DFT results

compound, space group, case, functional, theoretical Eg [eV], experiment
PdNiSeTe, P3m1, "(11-20) slab, 4.0 Å film", DFT-LDA, 0.00, -
SnCSi4, Cm, -, r²SCAN, 0.00, -
Bi3Y2LuO9 (bismuth yttrium lutetium oxide), P31m, -, HSE06@PBE, 3.35, -
Cd4Te3S, P-43m, -, HSE06@PBE, 1.34, -
dicalcium cuprate (Ca2CuO3), Immm, "(010) slab, 5.7 Å film", revPBE, 0.00, bulk Ca2CuO3 (Immm): band gap 1.7 eV (electron spectroscopy)
MgZn2O3, Cm, -, GGA-PBE, 1.61, "MgZn2O3 (alloy, P63mc): band gap 3.99 eV (film, optical transmission)"
InGaSe2 (indium gallium selenide), Cm, -, HSE06@PBE, 1.10, -
In3Al2N5 (indium aluminum nitride), Cm, -, PBE0@PBE, 2.37, "Al0.40In0.60N (alloy, P63mc): optical gap 2.3 eV (film, 298 K, apparent gap, high residual carrier concentration, optical transmittance)"
Ti3O5, Cmcm, -, GGA-PBEsol, 0.00, "Ti3O5 (C2/m): band gap 0.3 eV (single crystal, 295 K, onset of optical conductivity from polarized reflectivity)"
tellurium-I, -, "(0001) slab, 6.0 Å film", PBEsol+D3(BJ), 0.49, bulk Te (P3121): band gap 0.33 eV
Mg3SSe2, P3m1, -, DFT-LDA, 2.45, -
InAlAsSb, R3m, -, HSEsol, 0.74, -
LiAgCl2 (lithium silver chloride), P4/mmm, "(110) slab, 13.3 Å film", MS2, 1.60, -
TiPt3Si3Ge, Pm, -, r²SCAN, 0.00, -
MgZnSSe, P3m1, "(11-20) slab, 8.1 Å film", HSE06@PBE, 3.53, -
SrCaPbSnO6, Cm, -, PBE+D3(BJ), 1.09, -
WGeSi, Cmcm, "(001) slab, 9.2 Å film", PW91, 0.00, -
Cs2Rb2Au7Sn2, R3m, -, r²SCAN, 0.00, -
intermetallic Nb3Bi, Pm-3n, -, r²SCAN, 0.00, "band gap 0 eV (A15, a metal, no gap)"
Ta2CS, R-3m, "(11-20) slab, 4.9 Å film", GGA-PBE, 0.00, -
Sr4Te3Se, Pm-3m, -, GGA-PBE, 1.76, -
C11b tungsten disilicide, -, "(001) slab, 3.9 Å film", rev-vdW-DF2, 0.00, "WSi2 (hexagonal, P6222): band gap 0.4 eV (film, resistivity vs temperature)"
HfZrTi2N2, Cmmm, -, r²SCAN, 0.00, -
ZnO, F-43m, -, WC, 0.59, band gap 3.27 eV (zinc blende)